Calculated properties

Experiment gives YVO4 (I41/amd) an optical gap of 3.78 eV (at an unstated temperature, by optical absorption, on a single crystal).
Q: What does SCAN+rVV10 give for YVO4 (space group I41/amd) (+1% biaxial strain in the (100) plane)?
A: The calculated minimum direct band gap is 3.350 eV.

In experiments on unstrained MgTe (β, wurtzite, P63mc), the band gap is 3.49 eV (direct).
Task: estimate the r2SCAN0 result for wurtzite magnesium telluride (space group P63mc) (uniaxially strained by -4.5% along [11-20]).
Answer: calculated minimum direct band gap 4.232 eV, strain energy E_s 8.802 meV per atom and uniaxial stress (tension positive) -1.948 GPa

Task: estimate the HISS result for C6H14Fe2N4O4Te2 (space group P-1).
Answer: calculated minimum direct band gap 2.420 eV and m_h* (harmonic average over directions) 1.741 m_0

Q: What does HSE06+D3 give for carbon ditelluride (space group Pbcn) (under 1 GPa)?
A: The calculated minimum direct band gap is 1.175 eV.

Task: estimate the HSE result for Sr5Bi2OSe (space group P4/mmm).
Answer: calculated minimum direct band gap 1.452 eV

Task: estimate the HSE result for Ba2ZnBi2 (space group Ibam).
Answer: calculated minimum direct band gap 0.866 eV

Task: estimate the HSE result for PbMg2ZnTe4 (space group Pmm2).
Answer: calculated minimum direct band gap 2.376 eV

Q: What does DFT-LDA give for LiLuNiPb (space group F-43m) (biaxially strained by +1% in the (001) plane) (remark: doubtful: the k-points may have missed a band edge, or a crossing of bands)?
A: The calculated minimum direct band gap is 0.833 eV.

Q: What does evGW0@r2SCAN give for ZrAs2O6F2 (space group P-3m1) (-2.4% uniaxial strain along [0001])?
A: The calculated minimum direct band gap is 7.252 eV.

Q: What does HSE give for Sn4S6SeTe (space group R3m) (shear strain of +5.4% between the [11-20] and [0001] directions)?
A: The calculated minimum direct band gap is 0.883 eV, the strain energy E_s is 5.972 meV per atom and the shear component of the stress tensor is 1.375 GPa.

Task: estimate the GGA-PBEsol result for NaAlS2 (space group I-42d).
Answer: calculated minimum direct band gap 3.512 eV

Task: estimate the GGA-PBEsol result for Sr2HfZrF12 (space group C222).
Answer: calculated minimum direct band gap 6.686 eV

Task: estimate the GGA-PBEsol result for MgHg2Zn3S6 (space group Pmm2) (under 2 GPa).
Answer: calculated minimum direct band gap 1.013 eV

Task: estimate the HSEsol result for Pb4CdS3Se2 (space group I4/mmm).
Answer: calculated minimum direct band gap 0.936 eV

Q: What does B1WC give for BaRhO6Br (space group P312) (at the lattice parameters of BaRhO6I)?
A: The calculated minimum direct band gap is 1.736 eV.

Task: estimate the MN15 result for LiSr4TaNb2O12 (space group I4/mmm).
Answer: calculated minimum direct band gap 6.067 eV

Task: estimate the HISS result for Pb2HfZrO6 (space group Fm-3m).
Answer: calculated minimum direct band gap 4.052 eV and m_h* (harmonic average over directions) 0.476 m_0

Task: estimate the HSE result for silver tetracyanoborate (space group P-43m) (biaxially strained by +0.8% in the (001) plane).
Answer: calculated minimum direct band gap 6.142 eV, median ħω of optical transitions 10.51 eV, strain energy E_s 0.126 meV per atom and mean in-plane stress σ_∥ (positive = tensile) 0.102 GPa

Task: estimate the HSE result for Sn2Ge2SeTe3 (space group Pm) (uniaxially strained by +0.8% along [010]).
Answer: calculated minimum direct band gap 0.870 eV

Q: What does HSE give for Ag2MgS2 (space group P21/c)?
A: The calculated minimum direct band gap is 1.035 eV.

Task: estimate the HSEsol result for Rb2SeI6 (space group Fm-3m).
Answer: calculated minimum direct band gap 1.708 eV, Hill-averaged shear modulus G_H 6.15 GPa, Hill-averaged Young's modulus 15.89 GPa, C11 18.11 GPa, C12 10.10 GPa and C44 8.19 GPa

Q: What does HSE give for PbSbSe2I (space group C2/m) (under 6 GPa)?
A: The calculated minimum direct band gap is 1.461 eV.

When unstrained PbCO3 (Pnma) is measured, the band gap is 4.4 eV.
Q: What does TASK give for lead carbonate (space group Pmmn) (at the lattice parameters of BaCO3)?
A: The calculated minimum direct band gap is 4.829 eV.

Task: estimate the GW (G0W0@HSE06) result for HfAl2F8 (space group C2/m) (biaxially strained by -1% in the (010) plane).
Answer: calculated minimum direct band gap 6.714 eV